Calculated properties

Calculations on CsS [P-6m2, hexagonal] with HSE06 yield an average volume per atom of 40.4 Å³ per atom. As measured, CsS (Immm) has a volume of 43.97 Å³/atom (diffraction).

With PBEsol, we obtain for K4STe [R-3m, rhombohedral] an E_f of -1.02 eV atom⁻¹.